First-principles data

We ran r2SCAN+rVV10 on Cu3Lu3Sb4 (No. 220) (temperature: 300) and found that its lattice thermal conductivity in its best direction at 300 K by the Boltzmann equation in r2SCAN is 2.04 W/(m K), its mean lattice thermal conductivity with one isotope of each element at 300 K by the Boltzmann equation in r2SCAN is 2.04 W/(m K), its share of the heat-carrying phonons' scattering that is by four-phonon collisions at 300 K by the Boltzmann equation in r2SCAN is 4.0 %, its free path beyond which half of the heat is carried at 300 K by the Boltzmann equation in r2SCAN is 41.9 nm, its lattice thermal conductivity along a at 300 K by the Boltzmann equation in r2SCAN is 2.04 W/(m K) and its lattice thermal conductivity along b at 300 K by the Boltzmann equation in r2SCAN is 2.04 W/(m K). When Y5ScN6 (C2/m) is calculated with r²SCAN, the lattice thermal conductivity in its best direction at 300 K by the Boltzmann equation in r2SCAN is 7.89 W/(m K). When BO3Sc (R-3c) is measured, the thermal conductivity is 23 W/(m K) (along c, 300 K, absolute steady-state longitudinal heat flow). We ran r²SCAN on BO3Sc (No. 155) (temperature: 300) and found that its lattice thermal conductivity in its best direction at 300 K by the Boltzmann equation in r2SCAN is 12.12 W/(m K), its mean lattice thermal conductivity with one isotope of each element at 300 K by the Boltzmann equation in r2SCAN is 11.90 W/(m K), its share of the heat-carrying phonons' scattering that is by four-phonon collisions at 300 K by the Boltzmann equation in r2SCAN is 4.0 %, its free path beyond which half of the heat is carried at 300 K by the Boltzmann equation in r2SCAN is 42.2 nm, its lattice thermal conductivity along a at 300 K by the Boltzmann equation in r2SCAN is 11.64 W/(m K) and its lattice thermal conductivity along b at 300 K by the Boltzmann equation in r2SCAN is 11.64 W/(m K). We ran r2SCAN+rVV10 on Ge3SiTe6 (R-3) and found that its lattice thermal conductivity in its best direction at 300 K by the Boltzmann equation in r2SCAN is 1.02 W/(m K). When Ga2PSb (No. 122) is calculated with r²SCAN, the lattice thermal conductivity in its best direction at 300 K by the Boltzmann equation in r2SCAN is 28.56 W/(m K). When O4SrY2 (No. 62) is calculated with r²SCAN, the lattice thermal conductivity in its best direction at 300 K by the Boltzmann equation in r2SCAN is 7.19 W/(m K). We ran r²SCAN on Hg2As3P (C2) and found that its lattice thermal conductivity in its best direction at 300 K by the Boltzmann equation in r2SCAN is 2.44 W/(m K). When Al4CuSb3Te2 (No. 119) (temperature: 300) is calculated with r²SCAN, the lattice thermal conductivity in its best direction at 300 K by the Boltzmann equation in r2SCAN is 18.24 W/(m K), the mean lattice thermal conductivity with one isotope of each element at 300 K by the Boltzmann equation in r2SCAN is 15.79 W/(m K), the share of the heat-carrying phonons' scattering that is by four-phonon collisions at 300 K by the Boltzmann equation in r2SCAN is 18.7 %, the free path beyond which half of the heat is carried at 300 K by the Boltzmann equation in r2SCAN is 115.5 nm, the lattice thermal conductivity along a at 300 K by the Boltzmann equation in r2SCAN is 18.24 W/(m K) and the lattice thermal conductivity along b at 300 K by the Boltzmann equation in r2SCAN is 18.24 W/(m K). When Ba2Ge4Mg3Pb2S16Tl2 (No. 122) (temperature: 300) is calculated with r²SCAN, the lattice thermal conductivity in its best direction at 300 K by the Boltzmann equation in r2SCAN is 0.42 W/(m K), the mean lattice thermal conductivity with one isotope of each element at 300 K by the Boltzmann equation in r2SCAN is 0.39 W/(m K), the share of the heat-carrying phonons' scattering that is by four-phonon collisions at 300 K by the Boltzmann equation in r2SCAN is 29.9 %, the free path beyond which half of the heat is carried at 300 K by the Boltzmann equation in r2SCAN is 23.1 nm, the lattice thermal conductivity along a at 300 K by the Boltzmann equation in r2SCAN is 0.42 W/(m K) and the lattice thermal conductivity along b at 300 K by the Boltzmann equation in r2SCAN is 0.42 W/(m K). When AlCaFO4Sr2 (No. 69) is calculated with r²SCAN, the lattice thermal conductivity in its best direction at 300 K by the Boltzmann equation in r2SCAN is 2.42 W/(m K). When As2Be3SiTe2 (No. 115) (temperature: 300, grain: 100) is calculated with r2SCAN+rVV10, the lattice thermal conductivity in its best direction at 300 K by the Boltzmann equation in r2SCAN is 79.17 W/(m K), the mean lattice thermal conductivity with one isotope of each element at 300 K by the Boltzmann equation in r2SCAN is 89.99 W/(m K), the share of the heat-carrying phonons' scattering that is by four-phonon collisions at 300 K by the Boltzmann equation in r2SCAN is 11.5 %, the free path beyond which half of the heat is carried at 300 K by the Boltzmann equation in r2SCAN is 197.2 nm, the lattice thermal conductivity along a at 300 K by the Boltzmann equation in r2SCAN is 79.17 W/(m K) and the lattice thermal conductivity along b at 300 K by the Boltzmann equation in r2SCAN is 79.17 W/(m K). When Sr2CdSb2 (Cmc21) (temperature: 300) is calculated with r2SCAN+rVV10, the lattice thermal conductivity in its best direction at 300 K by the Boltzmann equation in r2SCAN is 1.77 W/(m K), the mean lattice thermal conductivity with one isotope of each element at 300 K by the Boltzmann equation in r2SCAN is 1.34 W/(m K), the share of the heat-carrying phonons' scattering that is by four-phonon collisions at 300 K by the Boltzmann equation in r2SCAN is 8.9 %, the free path beyond which half of the heat is carried at 300 K by the Boltzmann equation in r2SCAN is 19.7 nm, the lattice thermal conductivity along a at 300 K by the Boltzmann equation in r2SCAN is 1.77 W/(m K) and the lattice thermal conductivity along b at 300 K by the Boltzmann equation in r2SCAN is 1.06 W/(m K).